[GGA-PBEsol] SnSi5Ge6 in P-4m2, +3.38% [110]/[001] shear strain (remark: doubtful: the gap is so narrow that the bands may be crossed or inverted): computed VBM–CBM gap = 0.1 eV
[GGA-PBEsol] LiAg2H6 in P321, +3% biaxial strain in (10-10), no Poisson relaxation: computed VBM–CBM gap = 0.0 eV
[revPBE+D3(BJ)] PbCdSSe in R3m: computed VBM–CBM gap = 0.6 eV
[HSE06@PBE] ordered Cd0.25Zn0.75S in P-43m: computed VBM–CBM gap = 2.9 eV; vs lab value: Cd0.25Zn0.75S (alloy, P63mc): band gap = 3.2 eV (film, optical absorption)
[PBEsol+D3] ordered Ca0.5Sr0.5O2 in I422: computed VBM–CBM gap = 2.5 eV
[HSE06@PBE] Bi5Sb3Se12 in Pm, +3.6% [100]/[010] shear strain: computed VBM–CBM gap = 1.4 eV
[GW (G₀W₀@LDA)] Li2SnN2 in P-3m1, uniaxial [0001] strain of +0.5% (remark: doubtful: the step to a band edge, which was taken from another method's bands, may not hold here): computed VBM–CBM gap = 3.1 eV
[r²SCAN] SbVS4 in P3m1, -3% biaxial strain in the (0001) plane: computed VBM–CBM gap = 0.0 eV
[GGA-PBEsol] Sn4Ge2SeTe5 in P3m1, under biaxial strain of +1.5% in the (0001) plane: computed VBM–CBM gap = 0.2 eV
[PBE0] ordered W0.25Mo0.75O3 in Pm, +1.5% biaxial strain in (001), no Poisson relaxation: computed VBM–CBM gap = 3.6 eV
[HSE06@PBE] yttrium(III) selenide in R-3m: computed VBM–CBM gap = 2.4 eV
[HSE06@PBE] MgZr2O5 in Cmcm, +0.75% biaxial strain in the (001) plane: computed VBM–CBM gap = 6.4 eV
[GGA-PBEsol] ordered Hf0.5Zr0.5O2 in Pban, under biaxial strain of +2% in the (100) plane: computed VBM–CBM gap = 4.2 eV
[r2SCAN+SOC] PbSi11 in P3m1: computed VBM–CBM gap = 0.0 eV
[r²SCAN] Au2AgPd in P-6m2, with the lattice vectors of Au2AgIn: computed VBM–CBM gap = 0.0 eV
[GGA-PBEsol] CoNiCuAl in P4mm, on the lattice of PtNiCuAl: computed VBM–CBM gap = 0.0 eV
[GGA-PBEsol] ordered Mg0.4Zn0.6O in R3m, +2.4% biaxial strain in (0001), no Poisson relaxation: computed VBM–CBM gap = 1.1 eV; vs lab value: Mg0.4Zn0.6O (alloy, wurtzite, P63mc): optical gap = 4.35 eV (film, 298 K, approximate, excitonic absorption edge, barrier layers, optical transmittance)
[GGA-PBE] ZrNb5N6 in C2/m: computed VBM–CBM gap = 0.0 eV
[HSE] GeBi2SeTe3, two-dimensional crystal: computed VBM–CBM gap = 0.5 eV
[r2SCAN+rVV10] InGa3Se4 in P3m1: computed VBM–CBM gap = 1.1 eV
[HSE] LuScB2S6 in R-3: computed VBM–CBM gap = 2.7 eV
[r²SCAN] Pb2SnNb3O9 in P-3m1, under biaxial strain of -0.8% in the (0001) plane: computed VBM–CBM gap = 0.0 eV
[HSE06@PBE] lithium bismuthate in R-3c, under biaxial strain of -2% in the (0001) plane: computed VBM–CBM gap = 1.8 eV; vs lab value: unstrained LiBiO3 (Pccn): optical gap = 1.8 eV (diffuse reflectance)
[PBE+D3] ordered Ga0.25Al0.75N in Cm, under biaxial strain of -0.5% in the (001) plane: computed VBM–CBM gap = 3.6 eV; vs lab value: Ga0.25Al0.75N (alloy, wurtzite, P63mc): band gap = 5.25 eV (film, 300 K, deep-UV photoluminescence)